Calculated properties

Q: What does SevenNet-l3i5 (machine-learned potential) give for AlCo2Ti (P4/mmm, #123)?
A: The shear modulus (Hill average) is 58.67 GPa, the Young's modulus (Hill average) is 159.8 GPa, the elastic constant C11 is 272.7 GPa, the elastic constant C12 is 131.9 GPa, the elastic constant C13 is 170.5 GPa and the elastic constant C33 is 239.1 GPa.

Q: What does DFT-PBE give for Ba3BiN (Pm-3m, #221)?
A: The volume is 34.7 Å³ per atom.

Task: estimate the GFN1-xTB (tight binding) result for AgCl (F-43m).
Answer: calculated smallest direct gap 2.646 eV
In the lab, AgCl (Fm-3m) shows a smallest direct gap of 5.1 eV (roughly, at an unstated temperature, from the absorption edge).

Q: What does DFT-PBEsol give for Ti2SiGe3 (C2221)?
A: The energy of formation is -0.55 eV per atom.

Q: What does GLLB-SC give for ordered PbZr0.5Ti0.5O3 (P4mm, #99) (-3% biaxial strain in the (100) plane, other dimensions held)?
A: The calculated smallest direct gap is 4.429 eV.

Task: estimate the PBE+U result for Cr2O8P2V (P21/c, #14).
Answer: energy of formation -2.50 eV per atom

Task: estimate the r²SCAN+D3(BJ)-ATM result for HfN5Nb2Ta2 (Amm2, #38).
Answer: density of states within about 0.4 eV of the Fermi level 0.342 states/eV per atom

Q: What does DFT-PBEsol give for an ultrathin sheet of tellurium dioxide?
A: The calculated smallest direct gap is 2.582 eV.

Task: estimate the DFT-PBE result for GeSn2Te3 (P-3m1, #164).
Answer: volume 31.0 Å³ per atom

Task: estimate the DFT-r2SCAN result for lautite (CuAsS) (Pnma).
Answer: density of states within about 0.4 eV of the Fermi level 0.070 states/eV per atom

Task: estimate the DFT-PBE result for MoO9ReW (P3m1, #156).
Answer: volume 13.9 Å³ per atom

Q: What does DFT-PBE give for Mg7V (Fm-3m, #225) (remark: not the ground state)?
A: The density of states within about 0.2 eV of the Fermi level is 0.751 states/eV per atom, the spin polarisation near the Fermi level is 9.48 % and the largest spin moment on one atom is 2.514 μB.

Q: What does PW91 give for germanium selenide (P63/mmc, #194) (remark: doubtful: it includes the strain energy of another functional's geometry)?
A: The energy relative to the rocksalt structure is 71.62 meV/atom.

Q: What does DFT (LDA) give for MnMoO4 (Cmmm) (-0.5% biaxial strain in the (010) plane)?
A: The density of states within about 0.2 eV of the Fermi level is 0.495 states/eV per atom, the spin polarisation near the Fermi level is -44.31 %, the largest spin moment on one atom is 2.119 μB, the energy relative to the unstrained cell is 1.216 meV/atom and the mean in-plane stress, positive in tension is -3.582 GPa.

Q: What does HSE06@PBE give for Sr2ZrPbO6 (P4/mmm)?
A: The calculated smallest direct gap is 3.511 eV.

Q: What does DFT-PBEsol give for GaPSZn (R3m, #160)?
A: The static permittivity is 10.9.